Simulation summary

Compound; Symmetry; System; expt.; Functional; Remark; Result
Sb2OTe2; -; nanosheet, biaxial strain ε_∥ = +0.75%; -; PBE+D3(BJ); -; effective mass of electrons 0.83 m₀
Ag3Cu4Al3; P3m1; (0001) in-plane biaxial strain of +1.5%; -; PBEsol; doubtful; strain energy E_s 3.286 meV/atom
Pt3Pd5Si4; P3m1; -; -; MACE-MPA-0 (machine-learned potential); -; "elastic tensor component C44 74.03 GPa; Poisson's ratio from the Hill-averaged bulk and shear moduli 0.344; polycrystalline longitudinal sound velocity 4.472 km s⁻¹; isotropic aggregate V_S 2.183 km s⁻¹; Debye temperature derived from elastic moduli 293.5 K"
IrRuCl6; -; sheet, +1% uniaxial strain along a shortest lattice vector; -; PBE; -; magnetization M 0.12 Bohr magnetons per atom
γ-Si3N4; -; (001) in-plane biaxial strain of -2.4%; unstrained Si3N4 (P63/m): volume = 10.42 Å³/atom (diffraction); PBEsol; -; V/N 8.0 Å³/atom
MgLaInO4; I4mm; -; -; LDA; doubtful: it includes the strain energy of another functional's geometry; formation enthalpy -2.63 eV per atom
NbP; P-6m2; +1.5% (0001) biaxial strain, out-of-plane dimension fixed; -; PBEsol; -; softest optical mode frequency at q = 0 (negative if unstable) 325.3 cm⁻¹
SrPbZr2O6; Pmm2; -; -; WC; -; computed band gap 3.26 eV
AgAsSe2; P3m1; -; AgAsSe2 (phase not stated): formation enthalpy = -54.4 kJ/mol (298 K, EMF); PBE; -; formation enthalpy -0.06 eV per atom
AlBN2; P-6m2; -; -; MACE-MPA-0+D3(BJ) (machine-learned potential); -; V/N 11.3 Å³/atom
ordered Sn0.125Ge0.25Si0.625; P3m1; at 6 gigapascals; -; PBEsol; -; computed band gap 0.00 eV
CoAgGe2; Pmn21; -; -; PW91; doubtful: it includes the strain energy of another functional's geometry; formation enthalpy 0.22 eV per atom
ScGaAl2O6; R3; (0001) in-plane biaxial strain of +3%; -; PBE; -; "a-axis length 5.151 Å; c 13.42 Å; mass density 4.276 g cm⁻³; avg. NN distance r_NN 1.954 Å; minimum distance from Ga to its nearest neighbors 1.976 Å; longest Ga bond length in the first coordination shell 2.189 Å"
PtPdSi2; Pmn21; +2% biaxial strain in the (010) plane; -; PET-OMAD-S (machine-learned potential); -; "strain energy E_s 8.037 meV/atom; mean in-plane stress (negative in compression) 4.378 GPa"
Sn7C3Ge4; R3m; -; -; revTPSS; -; density of states N(E) averaged over approximately E_F ± 0.4 eV 0.149 states/eV per atom
SnSi2Ge3; Imm2; (001) in-plane biaxial strain of +1.2%; -; PBE; -; "a-axis length 4.145 Å; b-axis lattice constant 12.43 Å; c 5.757 Å; mass density 4.398 g cm⁻³; avg. NN distance r_NN 2.475 Å; minimum distance from Sn to its nearest neighbors 2.635 Å"